First-principles data

cubic LaC (I-43m, No. 217); r2SCAN; average volume per atom: 29.5 Å^3/atom
monoclinic BeCdSe2 (Cm, No. 8), -2.25% biaxial strain in the (010) plane; PET-OMat-S (machine-learned potential); average volume per atom: 22.2 Å^3/atom
cubic ordered NiSn1.25Ge0.75 (P-43m, No. 215), +0.8% uniaxial strain along [001]; PBEsol; average volume per atom: 18.2 Å^3/atom
tetragonal ordered Hg0.5Mg0.5Se0.75Te0.25 (P-4m2, No. 115), -0.8% biaxial strain in the (100) plane; LDA; average volume per atom: 27.6 Å^3/atom
trigonal ordered PtSe1.5Te0.5 (P3m1, No. 156), at 0.5 GPa; LDA; average volume per atom: 20.0 Å^3/atom
Ti2AlN MAX phase; r²SCAN+rVV10; average volume per atom: 13.0 Å^3/atom
hexagonal Mo3Rh2Co (P-6m2, No. 187), at 8 GPa; r2SCAN; average volume per atom: 13.7 Å^3/atom
MgCd2Se3 (Cmc21), -1% biaxial strain in the (001) plane; PET-OMAD-S (machine-learned potential); average volume per atom: 27.2 Å^3/atom
orthorhombic TiCu (Pmma, No. 51); PET-OMat-S (machine-learned potential) (remark: doubtful: it relaxed to a cell whose proportions differ from the given one's by over 8%); average volume per atom: 14.3 Å^3/atom; vs measured: TiCu (P4/mmm): volume 14.08 Å³/atom (diffraction)
hexagonal Fe5Co (P-62m, No. 189); MACE-MPA-0 (machine-learned potential); average volume per atom: 11.7 Å^3/atom
Hg3ZnTe4 (Amm2); r2SCAN; average volume per atom: 33.7 Å^3/atom
monoclinic Zn2PbSeS3 (Cm, No. 8); r²SCAN+SOC; average volume per atom: 23.9 Å^3/atom